Calculated properties

PET-OMat-S+D3(BJ) (machine-learned potential) run on ZrTi2VO8 (space group Cm) finished: volume = 12.7 Å³ per atom
MACE-MPA-0 (machine-learned potential) run on CaTiO2Se (space group P4/mmm) finished: volume = 16.0 Å³ per atom
WC run on ordered InP0.25As0.25Sb0.5 (space group I-4) finished: volume = 30.3 Å³ per atom
MACE-MPA-0+D3(BJ) (machine-learned potential) run on ordered Cd0.5Zn0.5Te (space group P3m1) finished: volume = 31.8 Å³ per atom
r2SCAN run on Sb2O5 (space group P21/c) (remark: doubtful) finished: volume = 11.4 Å³ per atom; vs expt.: Sb2O5 (C2/c): volume = 11.37 Å³/atom (diffraction)
LDA run on TaW3 (space group Pm-3n), +1% biaxial strain parallel to (110) finished: volume = 16.3 Å³ per atom
PET-MAD-S 1.6 (machine-learned potential) run on ordered Hf0.5Zr0.5N (space group P-1) finished: volume = 11.8 Å³ per atom
PBEsol run on PbSi4Ge5 (space group R3m) finished: volume = 23.0 Å³ per atom
PET-OMat-S (machine-learned potential) run on Zr2PbSi3 (space group C2/m) finished: volume = 19.0 Å³ per atom
PBE+D3 run on Bi4P (space group I4/mmm) finished: volume = 28.1 Å³ per atom
rev-vdW-DF2 run on SnGe5C2 (space group P3m1) finished: volume = 18.4 Å³ per atom
MS2 run on cuprite (Cu2O) finished: volume = 12.8 Å³ per atom; vs expt.: volume = 12.96 Å³/atom (diffraction)